{"compound": "anatase TiO₂", "system": "under biaxial strain of +0.8% in the (100) plane", "method": "LDA+U", "hole mass (harmonic mean over directions) [m_e]": 1.450, "measured": "unstrained TiO2 (anatase, I41/amd): hole mass 0.8 m_e"}
{"compound": "ZrMoSi₂", "space_group": "Pmmm", "method": "DFT (PBE)", "density [g/cm³]": 6.255, "mean distance to the nearest neighbour [Å]": 2.654, "lattice constant a [Å]": 3.497, "lattice constant b [Å]": 3.992, "lattice constant c [Å]": 4.627, "mean distance from the Mo site to its 12 nearest neighbours [Å]": 2.870}
{"compound": "Zr2CN", "space_group": "P4/mmm", "method": "DFT (PBE)", "density of states within about 0.2 eV of the Fermi level [states/eV per atom]": 0.255, "mean Fermi velocity [10⁵ m/s]": 7.973}
{"compound": "ordered Si₀.₅Ge₀.₅", "space_group": "Cm", "method": "Tersoff (force field)", "volume [Å³/atom]": 21.3}
{"compound": "ordered Ta₀.₁₂₅Nb₀.₈₇₅C", "space_group": "P2/m", "method": "MACE-MPA-0 (machine-learned potential)", "volume [Å³/atom]": 11.4}
{"compound": "Ag₂YInSe₄", "space_group": "I4̄", "method": "DFT (LDA)", "mean electron effective mass [m_e]": 0.18}
{"compound": "ZrCuAl₂", "space_group": "P4/nmm", "method": "DFT (PBE)", "remark": "without LO-TO splitting", "highest zone-center phonon frequency [cm-1]": 330}
{"compound": "ordered In₀.₂Ga₀.₈P₀.₆As₀.₄", "space_group": "R3m", "system": "+2% equibiaxial strain in (101̄0), other strain components zero", "method": "DFT (PBEsol)", "hole mass (harmonic mean over directions) [m_e]": 0.101, "energy relative to the unstrained cell [meV/atom]": 9.166, "mean in-plane stress, positive in tension [GPa]": 3.312}
{"compound": "Eu₂CrMnAs₄", "space_group": "Imm2", "method": "PET-OMat-S (machine-learned potential)", "volume [Å³/atom]": 20.6}
{"compound": "In₂Ga₃AlSb₆", "space_group": "P3m1", "system": "under biaxial strain of +1% in the (0001) plane", "method": "PET-MAD-S 1.6 (machine-learned potential)", "volume [Å³/atom]": 31.5}
{"compound": "HfN", "space_group": "P6₃/mmc", "method": "SevenNet-0 (machine-learned potential)", "formation energy [eV/atom]": -1.50, "measured": "HfN (B1, Fm-3m): formation enthalpy -88.2 kcal/mol, or -1.91 eV/atom (298 K)"}
{"compound": "La5Si3", "space_group": "P63/mcm", "method": "DFT (PBE)", "density of states within about 0.4 eV of the Fermi level [states/eV per atom]": 1.058}
{"compound": "ordered W₀.₇₅Mo₀.₂₅S₀.₅Se₁.₅", "space_group": "Pm", "system": "uniaxial strain ε = +3% along [010]", "method": "GFN1-xTB (tight binding)", "volume [Å³/atom]": 18.9}
{"compound": "SiC", "space_group": "P3m1", "system": "+3.38% [0001]/[11̄00] shear strain", "method": "DFT (PBEsol)", "computed smallest direct gap [eV]": 2.665, "measured": "unstrained SiC (3C, F-43m): smallest direct gap 6.0 eV (298 K)"}
{"compound": "cubic double perovskite MgSr2TeO6", "space_group": "Fm-3m", "method": "GW (G0W0 from PBE)", "computed band gap [eV]": 5.02}
{"compound": "Cu₂CdSnO₄", "space_group": "P312", "system": "+3% equibiaxial strain in (101̄0), other strain components zero", "method": "DFT (PBEsol)", "density of states within about 0.4 eV of the Fermi level [states/eV per atom]": 0.211, "mean in-plane stress, positive in tension [GPa]": 8.551}
{"compound": "NaKNbSe₂", "space_group": "P3m1", "method": "DFT (LDA)", "density of states within about 0.2 eV of the Fermi level [states/eV per atom]": 0.527}
{"compound": "WTa₃N₂", "space_group": "Imm2", "method": "PET-MAD-S 1.6 (machine-learned potential)", "volume [Å³/atom]": 12.9}
{"compound": "Cs₂CaV₄O₁₂", "space_group": "P4/mmm", "method": "SevenNet-0 (machine-learned potential)", "shear modulus (Hill average) [GPa]": 15.08, "Young's modulus (Hill average) [GPa]": 40.60, "elastic constant C11 [GPa]": 88.59, "elastic constant C12 [GPa]": 24.59, "elastic constant C13 [GPa]": 25.23, "elastic constant C33 [GPa]": 70.81}
{"compound": "LuNbSe₄", "space_group": "P6̄m2", "system": "under biaxial strain of -0.5% in the (0001) plane", "method": "PBE+D3(BJ)", "lattice constant a [Å]": 3.510, "lattice constant c [Å]": 13.02, "density [g/cm³]": 6.979, "mean distance to the nearest neighbour [Å]": 2.692, "shortest distance from Nb to its first shell of neighbours [Å]": 2.617, "longest distance from Nb to its first shell of neighbours [Å]": 2.617}
{"compound": "Si-XII", "system": "under biaxial strain of +2% in the (0001) plane", "method": "DFT (PBEsol)", "remark": "without LO-TO splitting", "highest zone-center phonon frequency [cm-1]": 462, "measured": "unstrained Si (diamond cubic, Fd-3m): highest zone-centre phonon 520.4 cm⁻¹ (Raman spectroscopy)"}
{"compound": "ordered Ge₀.₇₅Si₁.₂₅C", "space_group": "Pm", "system": "under biaxial strain of -0.8% in the (100) plane", "method": "DFT (LDA)", "computed band gap [eV]": 0.00}
{"compound": "LaScO3", "space_group": "P2/m", "method": "DFT (PBE)", "volume [Å³/atom]": 14.4, "measured": "LaScO3 (Pnma): volume 13.31 Å³/atom (diffraction)"}
{"compound": "monoclinic InSe", "space_group": "C2/m", "system": "under biaxial strain of +1.5% in the (010) plane", "method": "PET-OMAD-S+D3(BJ) (machine-learned potential)", "lowest optical phonon at the zone centre (negative if imaginary) [cm⁻¹]": 41.52}
{"compound": "SiO2", "space_group": "P6422", "system": "+1.5% biaxial strain in the (0001) plane", "method": "rigid-ion Morse (force field)", "volume [Å³/atom]": 14.0, "measured": "unstrained SiO2 (P6222): volume 13.23 Å³/atom (diffraction)"}
{"compound": "ordered W₀.₂₅Mo₀.₇₅SSe", "space_group": "Pm", "method": "PBE+D3(BJ)", "volume [Å³/atom]": 18.6}
{"compound": "Li2CuAlAs2", "space_group": "R3m", "system": "at 10 GPa", "method": "PET-OMat-S (machine-learned potential)", "volume [Å³/atom]": 15.1}
{"compound": "GeBiSbTe4", "system": "sheet", "method": "DFT (PBE)", "remark": "doubtful", "ionization energy [eV]": 5.22}
{"compound": "ZrSn₂GeSi₂N₈", "space_group": "Pm", "system": "uniaxial strain ε = -1.5% along [001]", "method": "DFT (PBE)", "energy relative to the unstrained cell [meV/atom]": 1.009, "uniaxial stress, positive in tension [GPa]": -1.358}
{"compound": "LiAuTaCl₆", "space_group": "R3", "system": "-3% strain along the [11̄00] axis, no transverse cell relaxation", "method": "rev-vdW-DF2", "mean distance to the nearest neighbour [Å]": 2.416, "shortest distance from Au to its first shell of neighbours [Å]": 2.456, "longest distance from Au to its first shell of neighbours [Å]": 2.506}
{"compound": "Bi₂O₂Se", "space_group": "I4/mmm", "method": "DFT (LDA)", "remark": "without LO-TO splitting", "highest zone-center phonon frequency [cm-1]": 442}
{"compound": "Ru₃Co₂Ga₅", "space_group": "R3̄m", "system": "under biaxial strain of -1.5% in the (0001) plane", "method": "SevenNet-0 (machine-learned potential)", "volume [Å³/atom]": 13.1}